PET-OMAD-S (machine-learned potential) run on In2Te3 (space group I4_1md) finished: volume = 40.6 Å³ per atom [observed: In2Te3 (F-43m): volume = 35.18 Å³/atom (diffraction)]
r²SCAN+D3(BJ) run on CsBrF2 (space group P63/mmc) finished: energy of formation = -1.97 eV per atom
rVV10 run on Na2HOCl (space group P4mm) finished: lowest optical phonon at the zone centre (negative if imaginary) = 84.05 cm⁻¹
r2SCAN run on TiSiO4 (space group P6_3mc) finished: mean electron mass = 2.95 electron masses
r2SCAN run on LiTl2AlF6 (space group Fm-3m) finished: energy of formation = -2.97 eV per atom
HSE06 run on CsZnInCl6 (space group P312) finished: volume = 32.4 Å³ per atom
PBEsol run on stannite-type Cu2CoSnSe4 finished: lattice constant a = 5.605 Å, lattice constant c = 11.07 Å, density = 5.927 g/cm³, mean distance to the nearest neighbour = 2.368 Å [observed: a = 5.668 Å (tetragonal), density = 5.6699 g/cm³ (tetragonal, calculated from X-ray cell)]
PBEsol run on HfNb2Mn3 (space group P4/mmm) finished: volume = 14.3 Å³ per atom